Computed values

compound & space group & case & functional & remark & result & observed \\
\hline
T′-La$_{2}$PdO$_{4}$ & I4/mmm & - & r²SCAN & - & total magnetic moment per atom 0.00 Bohr magnetons per atom & - \\
tetragonal CdBeS$_{2}$ & I-42d & - & r2SCAN+rVV10 & - & volume per atom 18.8 Å3/atom & - \\
orthorhombic Ca$_{5}$Ga$_{2}$As$_{6}$ & Pbam & gap: HSE06, wavelength: 1100, thickness: 500 & r²SCAN & - & calculated Kane parameter E$_{p}$ for the transition across the lowest direct bandgap 0.01 eV & - \\
CaPdIn4 & Cmcm & (010) surface & r2SCAN+rVV10 & - & surface energy 0.99 J/m^2 & - \\
tetragonal Ti$_{2}$ZnIn & P4/mmm & start: r²SCAN & G0W0 from r2SCAN & - & excited-electron lifetime at 2 eV from one-shot GW 3.5 fs; G0W0 electron inelastic mean free path at 2 eV 1.1 nm; τ$_{h}$ at 2 eV (G₀W₀) 3.2 fs; G0W0 hole inelastic mean free path at 2 eV 1.8 nm; G0W0 electron inelastic mean free path at 5 eV 0.6 nm & - \\
orthorhombic BaPdAs$_{2}$ & Cmcm & - & r²SCAN & - & shear modulus 26 GPa; E 69 GPa & - \\
orthorhombic InI$_{2}$ & Pnna & - & HSE06+D3 & - & formation energy from the elements -0.55 eV atom⁻¹ & - \\
tetragonal MnGaAl$_{2}$(100) surface & P4$_{2}$/mnm & - & r²SCAN & - & WF 4.13 eV & - \\
tetragonal MnNi$_{2}$In$_{4}$(101) surface & P4/mmm & - & r²SCAN & - & surface energy 1.09 J/m^2 & - \\
orthorhombic Zr$_{3}$Se$_{4}$ & Cmmm & - & r²SCAN & - & total magnetic moment per atom 0.00 Bohr magnetons per atom & - \\
tetragonal RuRh$_{8}$ & I4/mmm & - & linear response in r2SCAN & - & dimensionless e-ph coupling constant 0.352 & - \\
BiAl(BO3)2 & C2 & - & MPB, on r2SCAN with the gap of HSE06 & - & min. wavelength for anomalous dispersion (negative β$_{2}$) in a waveguide 687 nm & - \\
tetragonal Ta$_{3}$Mn$_{2}$ & I4/mmm & j: 1.5, double counting: fixed, bands: r2scan, kelvin: 600 & r2SCAN+DMFT at 600 K with J = 1.5 eV and a fixed double counting & - & relative change in resistivity for a tenfold reduction in the assumed scattering rate 79 % & - \\
monoclinic Li$_{2}$In$_{5}$ & C2/m & - & r²SCAN & - & electrical resistivity due to phonon scattering at room temperature in the direction of highest conductivity, calculated with r²SCAN 12.74 μΩ·cm; ρ$_{max}$/ρ$_{min}$ over crystal directions in r2SCAN 1.92; electron-phonon resistivity at 77 K in the Ziman approximation 3.46 μΩ·cm; temperature coefficient of resistivity (TCR) due to electron-phonon scattering at room temperature, calculated with r2SCAN 0.344 % per K; r2SCAN Drude scattering time τ at room temperature 7.0 fs; plasma energy ħω_p (r2SCAN) 6.61 eV & - \\
tetragonal Sr$_{8}$Sb$_{4}$OF$_{2}$ & I4/mmm & - & r2SCAN+rVV10 & - & formation energy from the elements -2.01 eV atom⁻¹ & - \\
monoclinic Dy$_{2}$MnPdO$_{6}$ & P2$_{1}$/c & - & r2SCAN+U & 4f levels left out & calculated band gap 0.85 eV & - \\
C14 Laves phase TiCr$_{2}$ & - & - & r²SCAN & - & volume per atom 13.2 Å3/atom & volume 14.05 Å³/atom (diffraction) \\
cubic V$_{4}$W$_{3}$Al & Im-3m & - & r²SCAN & - & volume per atom 14.3 Å3/atom & - \\
Sr4In3Ge & Pmm2 & - & r²SCAN & - & volume per atom 34.3 Å3/atom & - \\
trigonal Pb$_{2}$La$_{4}$I$_{3}$ & P-3m1 & - & r2SCAN+rVV10 & - & shear modulus 15 GPa; E 37 GPa & - \\
orthorhombic BiNbO$_{4}$(121) surface & - & - & r²SCAN & - & surface energy 0.72 J/m^2 & - \\
rock-salt SrS & - & - & r2SCAN+rVV10 & - & formation energy from the elements -2.49 eV atom⁻¹ & formation enthalpy -472.4 kJ/mol, or -2.448 eV/atom (298 K) \\
trigonal Mg$_{4}$CdTe$_{5}$(01-11) surface & P3m1 & - & r2SCAN+rVV10 & perhaps lowered by a distortion & surface energy 0.49 J/m^2 & - \\
Hf3Zr9O4 & R32 & - & r²SCAN & - & shear modulus 71 GPa; E 182 GPa & - \\
orthorhombic CdZn$_{3}$S$_{4}$ & Pmn2$_{1}$ & - & r2SCANh & - & calculated smallest direct gap 3.02 eV; bandgap calculated with spin–orbit coupling (SOC) 3.01 eV; crystal density 4.34 g/cm3; formation energy with respect to competing phases 8 meV per atom & Cd0.25Zn0.75S (alloy, P63mc): band gap 3.2 eV (film, optical absorption) \\
monoclinic Zr$_{2}$TaTe$_{6}$ & C2/m & - & vdW-DF3-opt2 & - & formation energy from the elements -0.69 eV atom⁻¹ & - \\
A15 V$_{3}$Ni & - & - & r²SCAN & - & formation energy from the elements -0.17 eV atom⁻¹ & - \\
tetragonal ZnBe$_{3}$O$_{4}$ & I-42m & - & Boltzmann equation in r2SCAN & - & relative coherence contribution to the lattice thermal conductivity at room temperature (BTE, r2SCAN) 1.00 %; ratio of largest to smallest principal lattice thermal conductivity at room temperature from the phonon Boltzmann equation at the r²SCAN level 1.05; lowest directional κ$_{L}$ at room temperature (r2SCAN, phonon BTE) 39.14 W m⁻¹ K⁻¹; mean relative phonon linewidth at room temperature (BTE, r2SCAN) 0.60 %; lattice thermal conductivity (κ$_{xx}$ + κ$_{yy}$ + κ$_{zz}$)/3 at room temperature in r2SCAN 39.8 W m⁻¹ K⁻¹ & - \\
CdGeO3 & C2/c & - & r2SCAN, from the elastic constants & - & longitudinal sound velocity v$_{l}$ (polycrystalline average) 5.22 km/s; polycrystalline transverse sound velocity 2.61 km/s; elastic Debye temperature 367 K & CdGeO3 (phase not stated): longitudinal speed of sound 4.78 km/s (polycrystal, complex structure, not garnet, bulk density 5.71 g/cm3), transverse speed of sound 2.44 km/s (polycrystal, complex structure, not garnet, bulk density 5.71 g/cm3) \\
orthorhombic Zr$_{3}$O$_{3}$N$_{2}$(100) surface & Cmcm & - & r2SCAN+rVV10 & - & surface energy 1.37 J/m^2 & - \\
La2SiO5 & P21/c & - & r²SCAN & - & r2SCAN Boltzmann-transport lattice thermal conductivity κ$_{l}$ along the best-conducting direction at room temperature 3.65 W m⁻¹ K⁻¹ & - \\
Mg3NiO4 & I4/mmm & - & r2SCAN+U & - & volume per atom 9.3 Å3/atom & - \\